Computed values

argutite (germanium oxide), +2% (001) biaxial strain / rigid-ion Morse (force field) / atomic volume 9.7 A^3/atom; vs lab value: unstrained GeO2 (P42/mnm): volume 9.26 Å³/atom (diffraction)
cubic disodium oxide [Pn3̄m, no. 224] / PET-OMat-S (machine-learned potential) / atomic volume 21.5 A^3/atom; vs lab value: Na2O (Fm-3m): volume 14.25 Å³/atom (diffraction)
zinc-blende cadmium(II) sulfide [F4̄3m, no. 216] / PBE+D4 / atomic volume 25.1 A^3/atom; vs lab value: volume 24.81 Å³/atom (diffraction)
tetragonal KRbSn₂I₆ [P4/mmm, no. 123] / PBE+D3(BJ) / atomic volume 47.8 A^3/atom
SnSiC2 [P3m1], -1.2% biaxial strain in the (0001) plane / DFT (PBE) / atomic volume 13.1 A^3/atom
orthorhombic GaAlNP [Pmm2, no. 25] / PET-OMat-S (machine-learned potential) / atomic volume 15.5 A^3/atom
TaRu2Al [P4/mmm] / DFT (PBE) / atomic volume 14.8 A^3/atom
orthorhombic Mg₇PbSe₆Te₂ [Amm2, no. 38] / PBE+D3(BJ) / atomic volume 29.7 A^3/atom